Calculated properties

According to MACE-MPA-0+D3(BJ) (machine-learned potential), AlB7P8 in P-6m2, no. 187 (at 6 GPa) has a volume per atom of 13.7 A^3/atom.
According to SevenNet-l3i5 (machine-learned potential), Au8S in F-43m has a volume per atom of 20.3 A^3/atom.
According to PET-OMAD-S (machine-learned potential), WMoN2 in P3m1, no. 156 (-1% biaxial strain in the (10-10) plane) has a volume per atom of 9.8 A^3/atom.
Experimentally, unstrained CsFeS2 (Immm) has a volume of 28.79 Å³/atom (diffraction). According to DFT-PBE, CsFeS2 in Immm, no. 71 (-3% biaxial strain in the (001) plane) has a volume per atom of 28.9 A^3/atom.
At the DFT (LDA) level, In2SeS in Pmn2_1, no. 31 (remark: doubtful: it relaxed to a cell whose proportions differ from the given one's by over 8%) shows a volume per atom of 23.7 A^3/atom.
According to MACE-MPA-0 (machine-learned potential), Pb3HgS2Te2 in P4/mmm, no. 123 has a volume per atom of 31.0 A^3/atom.
According to DFT-PBE, TaMoN2 in P-6m2, no. 187 has a volume per atom of 10.6 A^3/atom.
According to PET-OMAD-S+D3(BJ) (machine-learned potential), B3AsSb2 in P3m1, no. 156 has a volume per atom of 16.0 A^3/atom.
According to MACE-MPA-0 (machine-learned potential), VNb2CN2 in P-3m1, no. 164 has a volume per atom of 10.3 A^3/atom.
According to PBE+D3(BJ), CdB2I8 in P-3m1 has a volume per atom of 40.4 A^3/atom.
At the DFT-PBEsol level, Mn4Te3Se in R-3m, no. 166 (+1.5% uniaxial strain along [0001]) shows a volume per atom of 21.8 A^3/atom.
When unstrained WO3 (P21/c) is measured, the volume is 13.24 Å³/atom (diffraction). According to DFT-PBEsol, monoclinic WO3 in P21/c (+1% biaxial strain in the (001) plane) has a volume per atom of 13.9 A^3/atom.
According to DFT-PBEsol, CsMgCl3 in P6_3/mmc, no. 194 has a volume per atom of 27.6 A^3/atom.
Experimentally, unstrained LaNi5 (P6/mmm) has a volume of 14.42 Å³/atom (diffraction). According to DFT-PBEsol, CaCu5-type LaNi5 in P6/mmm, no. 191 (-1.5% biaxial strain in the (11-20) plane) has a volume per atom of 13.5 A^3/atom.
Measurements on La2O3 (Ia-3) find a volume of 18.62 Å³/atom (diffraction). At the DFT-PBEsol level, A-La2O3 shows a volume per atom of 15.9 A^3/atom.
At the DFT-PBE level, GeSi3 in Pm, no. 6 (-1.5% biaxial strain in the (001) plane) shows a volume per atom of 20.8 A^3/atom.
According to PET-OMat-S (machine-learned potential), Ni2Cu3Al in Pm (+2.4% biaxial strain in the (001) plane) has a volume per atom of 12.2 A^3/atom.
According to DFT-PBE, InAl3B2N6 in P3m1, no. 156 has a volume per atom of 10.0 A^3/atom.
At the PET-OMAD-S (machine-learned potential) level, In3GaNSb3 in Pmm2, no. 25 shows a volume per atom of 27.2 A^3/atom.
According to r2SCAN+rVV10, AuIn in P4/mmm, no. 123 (started as P4/mmm) has a volume per atom of 20.2 A^3/atom.
In the lab, MoP (P-6m2) shows a volume of 14.35 Å³/atom (diffraction). At the PET-MAD-S 1.6 (machine-learned potential) level, MoP in P6_3/mmc, no. 194 shows a volume per atom of 14.4 A^3/atom.
At the DFT-PBE level, Dy3Mn7BC in P6_3/mmc, no. 194 shows a volume per atom of 14.2 A^3/atom.
Measurements on W2B (I4/mcm) find a volume of 12.26 Å³/atom (diffraction). According to DFT-PBE, W2B in I4/mcm has a volume per atom of 12.4 A^3/atom.
At the PBE+D3(BJ) level, Zr5S9Se in P3m1, no. 156 shows a volume per atom of 22.0 A^3/atom.
According to optB88-vdW, V2W2CN3 in Pmm2, no. 25 (+2% biaxial strain in the (001) plane) has a volume per atom of 10.0 A^3/atom.
At the SevenNet-l3i5 (machine-learned potential) level, CsGaOSe in Pmm2, no. 25 (at 1 GPa) shows a volume per atom of 25.3 A^3/atom.
According to DFT-PBEsol, NaLiNb2O6 in R3, no. 146 (-1.6% uniaxial strain along [0001]) has a volume per atom of 11.3 A^3/atom.
At the PET-MAD-S 1.6 (machine-learned potential) level, In3GaTe2Se2 in F222 shows a volume per atom of 29.9 A^3/atom.
According to DFT-PBEsol, FePt4Co3 in P-4m2 (+0.75% biaxial strain in the (001) plane) has a volume per atom of 13.1 A^3/atom.
According to MACE-MPA-0 (machine-learned potential), Li3Cd in Fm-3m has a volume per atom of 18.7 A^3/atom.
When PtSn4 (Ccce) is measured, the volume is 23.39 Å³/atom (diffraction). At the MACE-MPA-0 (machine-learned potential) level, PtSn4 in Ccce, no. 68 shows a volume per atom of 24.5 A^3/atom.
According to EAM (force field), PdAu in R-3m (+3.6% biaxial strain in the (10-10) plane) has a volume per atom of 16.3 A^3/atom.